formula	symmetry	system	functional	remark	V/N [Å^3/atom]	experiment
Pb2Ga2O5	Ima2, No. 46	-	PBEsol	-	13.6	-
Hf6Nb2WIn3	Cmmm	-	HSE06	-	20.7	-
IrNi2Ag	R-3m, No. 166	-	r²SCAN	-	13.2	-
Y2Sc2InN5	R3m, No. 160	-	vdW-DF2	-	13.8	-
CdSe	P3121, No. 152	-	rMS-RPBEl	-	26.3	CdSe (P63mc): volume = 28.05 Å³/atom (diffraction)
LaAuSi	I-4m2	-	PBEsol	-	22.7	-
LaCoH6	R-3m	-	PET-OMat-S (machine-learned potential)	-	8.4	-
Ba3SiS4O	R3m, No. 160	-	MACE-MPA-0 (machine-learned potential)	-	28.4	-
GaAl6P4As3	R3m, No. 160	-2% biaxial strain parallel to (11-20)	r²SCAN	-	20.9	-
AgMg2GaO4	I-42m	-	vdW-DF-cx	-	13.0	-
In2Ga4AsP3Sb2	C2, No. 5	-	r²SCAN+D4	-	24.8	-
Ti4AlAg3	I4/mmm	-	HSE06	-	16.7	-
ordered Al0.75In0.25Se	Pm-3m, No. 221	-0.8% uniaxial strain parallel to [110]	TM	-	20.9	-
C54 TiGe2	Fddd, No. 70	-1% biaxial strain parallel to (001)	PBEsol	-	15.3	unstrained TiGe2 (Fddd): volume = 15.97 Å³/atom (diffraction)
Cs2OsO2F4	C2/m, No. 12	-	LDA	-	16.6	-
Lu2AlGaW2O12	P-3, No. 147	-	r²SCAN	-	11.2	-
Hf3VCN2	I4mm	-	PBEsol	-	12.5	-
ScTi2PdN	I4/mcm, No. 140	-	SevenNet-0 (machine-learned potential)	-	14.8	-
VNi5	Cmmm, No. 65	-	PBEsol	-	10.6	-
In4Al2N3Sb3	P3m1	-	PBEsol	-	22.2	-
PtTe2	P-3m1, No. 164	-0.5% uniaxial strain parallel to [11-20]	PET-OMat-S (machine-learned potential)	-	26.0	unstrained PtTe2 (P-3m1): volume = 24.43 Å³/atom (diffraction)
HfSeTe	P-3m1	-	r²SCAN+D3(BJ)	-	27.9	-
CsK2AgO2	I4/mmm	-	HSE12s	-	24.0	-
Cu3AsTe4	I-42m, No. 121	-1% uniaxial strain parallel to [100]	PET-OMat-S (machine-learned potential)	-	27.1	-
HfCu4Ga	F-43m, No. 216	-	MS-B86bl	-	13.5	-
Cu2HgSnTe4	I-42m, No. 121	-	r²SCAN	-	30.3	-
Sn3Si7	I-4m2	-3% uniaxial strain along [110]	GFN1-xTB (tight binding)	-	24.7	-
ZrCu2Sn2	I4/mmm	-	r²SCAN	-	18.9	-
BaMgIn3	I-4m2, No. 119	+0.5% biaxial strain parallel to (001)	r²SCAN	-	29.7	-
HgCd4SeTe4	R3m, No. 160	+1.5% biaxial strain parallel to (0001)	r²SCAN	-	34.6	-
Ag3BiS4	I-42m, No. 121	-	LDA	-	23.3	-
LuTi2Mn3	P4/mmm, No. 123	-	r²SCAN	doubtful	17.2	-